Computed values

With HSE, we obtain for SnNi3 (I4/mmm) a calculated bandgap energy of 0.0 eV. As measured, SnNi3 (P63/mmc) has a band gap of 0 eV (a metal, no gap). With r2SCAN+D3(BJ), we obtain for C8H4Cl2N2 (C2/c) (under 4 GPa) an average volume per atom of 10 Å3/atom. In experiments on C8H4Cl2N2 (C2/c) at ambient pressure, the volume is 12.25 Å³/atom (120 K, diffraction). With r²SCAN, we obtain for perovskite strontium ferrate(IV) (↑↑↓ spin order) a net magnetic moment μ of 0.3 μ_B/atom. Experimentally, SrFeO3 (Pm-3m) has a saturation moment per atom of 0.7 μB (in a saturating field, 4 K, pulsed-field magnetization along [111]). With DFT-LDA, we obtain for CoAu2In2 (P-3m1) a net magnetic moment μ of 0.3 μ_B/atom. With TM, we obtain for CrRh2Pb (I4/mmm) (ε_biax = +2% in the (001) plane) a density of states N(E) averaged over approximately E_F ± 0.4 eV of 0.636 states/eV per atom and a largest single-site spin moment (m_max) of 3.084 μB. Calculations on CaSr3Pd (I4mm) with r²SCAN yield a C33 of 23.68 GPa, a C44 of 10.29 GPa, a polycrystalline Poisson's ratio ν (Hill average) of 0.236, a polycrystalline P-wave velocity of 3.211 km s⁻¹, a transverse acoustic velocity v_T in polycrystalline form of 1.888 km s⁻¹ and an elastic-constant Debye temperature T_D of 176.5 K. With r²SCAN, we obtain for LaScAl2O6 (P-3m1) a directionally averaged hole effective mass (harmonic mean) of 1.718 m_0 and a median optical excitation energy of 9.656 eV. With PET-OMat-S (machine-learned potential), we obtain for RbSiTe2 (I4/mcm) a formation energy of -0.4 eV/atom. With rev-vdW-DF2, we obtain for In2Ga2Te3Se3 (Cm) an average volume per atom of 29 Å3/atom. Calculations on KMn2F7 (Cmmm) with MGGAC yield a net magnetic moment μ of 0.8 μ_B/atom. Calculations on PPbF7 (P-1) with rVV10 yield a formation energy of -2.6 eV/atom. Calculations on Sc2Al2GaN5 (R-3m) with PET-OMat-S (machine-learned potential) yield a C44 of 104.2 GPa, a polycrystalline Poisson's ratio ν (Hill average) of 0.256, a polycrystalline P-wave velocity of 8.938 km s⁻¹, a transverse acoustic velocity v_T in polycrystalline form of 5.122 km s⁻¹ and an elastic-constant Debye temperature T_D of 787.8 K. Calculations on ZrIr2Co (P4/mmm) with r²SCAN yield a density of states N(E) averaged over approximately E_F ± 0.2 eV of 0.796 states/eV per atom and an average v_F of 4.203 10⁵ m/s. With PET-OMat-S (machine-learned potential), we obtain for TiCo2CuAl2 (Amm2) (remark: without LO-TO splitting) a highest optical phonon frequency at Γ of 331 cm⁻¹. Calculations on Cd6Au (R-3) with SevenNet-l3i5 (machine-learned potential) yield a G_VRH of 7.51 GPa, an isotropic Young's modulus in the Voigt–Reuss–Hill (VRH) scheme of 21.41 GPa, a C11 of 85.31 GPa, a C12 of 61.40 GPa, a C13 of 41.17 GPa and a C33 of 40.76 GPa. Calculations on IrAl8 (I4/mmm) (at 5 GPa) with mBEEF yield a density of states N(E) averaged over approximately E_F ± 0.2 eV of 0.400 states/eV per atom. With HSE, we obtain for Ca2ScAgS4 (P2/m) (+1.2% strain applied along the [100] axis) a calculated E_g (direct) of 2.106 eV, a directionally averaged hole effective mass (harmonic mean) of 0.574 m_0, a strain energy per atom of 0.860 meV atom⁻¹ and a longitudinal stress in uniaxial tension (+) or compression (−) of 1.173 GPa. With r2SCAN+D3(BJ), we obtain for C9H9ClO3 (P21) (at 1.5 GPa) (remark: doubtful: two programs disagree under rVV10) a directionally averaged hole effective mass (harmonic mean) of 2.094 m_0. Calculations on MnNi5Al4 (P4/mmm) with MACE-MPA-0 (machine-learned potential) yield a bulk modulus B of 161 GPa. Calculations on HgInAs (C2/m) with GGA-PBEsol yield an average volume per atom of 23 Å3/atom. Calculations on C6H8N2 (P21/c) (under 6 GPa) with GW (G0W0@r2SCAN) yield a calculated E_g (direct) of 4.716 eV. With PBEsol+DMFT, we obtain for YTi3N4 (P63/mmc) a maximum long-time d-shell magnetic moment in the paramagnetic phase of 0.099 μB, a maximum equal-time d-shell moment of 1.416 μB and a mass enhancement m*/m of 1.138. Calculations on LaPtPO (P4/nmm) with MACE-MPA-0 (machine-learned potential) (remark: doubtful: it relaxed to a cell whose proportions differ from the given one's by over 8%) yield a bulk modulus B of 105 GPa. With r²SCAN, we obtain for ZnSnCl6 (P312) a conduction-band effective mass of 0.31 m_0.